Simulation summary

GFN1-xTB (tight binding) run on ordered In0.6Ga0.4N (space group Cm) finished: incompressibility = 85 GPa
SevenNet-0 (machine-learned potential) run on ordered WGe0.5Si1.5 (space group Cmmm) finished: incompressibility = 188 GPa
r²SCAN run on Mg3Sb (space group Pm-3m) finished: incompressibility = 47 GPa
PBEsol run on InGa2N3 (space group P3m1) finished: incompressibility = 163 GPa
PET-MAD-S 1.6 (machine-learned potential) run on Sn2CGe (space group Cm) finished: incompressibility = 80 GPa
PET-MAD-S 1.6 (machine-learned potential) run on Cr2MoO9 (space group Cmmm) finished: incompressibility = 174 GPa
AM05 run on fcc copper finished: incompressibility = 174 GPa; vs experiment: bulk modulus 137 GPa (fcc, 298 K)
PET-OMAD-S (machine-learned potential) run on Pd6Ge2Si (space group P-6) finished: incompressibility = 169 GPa
r²SCAN run on Li2PtCd (space group F-43m) finished: incompressibility = 73 GPa
PET-OMat-S (machine-learned potential) run on PtCoNiSi6 (space group Imm2) finished: incompressibility = 163 GPa
CHGNet 0.3.0 (machine-learned potential) run on Ti (space group P6/mmm) finished: incompressibility = 67 GPa; vs experiment: bulk modulus 111 GPa (polycrystal, resonant ultrasound)
MACE-MPA-0 (machine-learned potential) run on Ca3Au3SbPAs (space group P-6) finished: incompressibility = 61 GPa
PBEsol run on AgZn (space group Pm-3m), with the lattice vectors of AgCd finished: incompressibility = 35 GPa
PBEsol run on Al3SbAs2 (space group P3m1), with the lattice vectors of Ga3SbAs2 finished: incompressibility = 68 GPa
TPSS run on zinc-blende CdTe (space group F-43m) finished: incompressibility = 35 GPa; vs experiment: bulk modulus 42 GPa (zincblende, powder, high-pressure XRD)
PBEsol run on Al2PSb (space group P3m1) finished: incompressibility = 65 GPa
GFN1-xTB (tight binding) run on cubic indium mononitride finished: incompressibility = 78 GPa; vs experiment: InN (wurtzite, P63mc): bulk modulus 140 GPa (X-ray)
PET-OMAD-S (machine-learned potential) run on CuPt-ordered Ga0.5Al0.5As finished: incompressibility = 60 GPa
PET-OMat-S (machine-learned potential) run on ordered Sn0.25Ge0.75Te (space group R-3m) finished: incompressibility = 41 GPa; vs experiment: Sn0.25Ge0.75Te (alloy, R3m): bulk modulus 34 GPa (resonant ultrasound spectroscopy at room temperature)
PBE+D3(BJ) run on LiBiCl4 (space group C2/m) finished: incompressibility = 16 GPa
PET-OMat-S (machine-learned potential) run on CdMnTe2 (space group P3m1) (remark: not the ground state) finished: incompressibility = 36 GPa; vs experiment: Cd0.5Mn0.5Te (alloy, zincblende, F-43m): bulk modulus 40 GPa (ultrasonic)
SevenNet-0+D3(BJ) (machine-learned potential) run on ordered In0.5Ga0.25Al0.25Sb (space group R3m) finished: incompressibility = 45 GPa
MACE-MPA-0 (machine-learned potential) run on Pb2HfZrO6 (space group P4/mmm) finished: incompressibility = 166 GPa
PBEsol run on HfZn2Al (space group P4/mmm) finished: incompressibility = 116 GPa
MACE-MPA-0 (machine-learned potential) run on FeAu2Ni4 (space group R-3m) finished: incompressibility = 166 GPa
PET-OMat-S (machine-learned potential) run on FeTaO2Se2 (space group P2/m) finished: incompressibility = 102 GPa
GFN1-xTB (tight binding) run on WMo3S8 (space group P-6m2) (remark: doubtful: it relaxed to a cell whose proportions differ from the given one's by over 8%) finished: incompressibility = 56 GPa
MEAM (force field) run on NiFe2Co (space group P-6m2) finished: incompressibility = 194 GPa
PBEsol run on WMoCSi (space group P3m1) finished: incompressibility = 287 GPa
PET-OMat-S (machine-learned potential) run on MoSi2-type FeAl2 (space group I4/mmm) finished: incompressibility = 140 GPa
Stillinger-Weber (force field) run on ordered ZnS0.5Se0.25Te0.25 (space group Pmm2) finished: incompressibility = 87 GPa
MACE-MPA-0 (machine-learned potential) run on TaWRu3Co3 (space group P4mm) finished: incompressibility = 273 GPa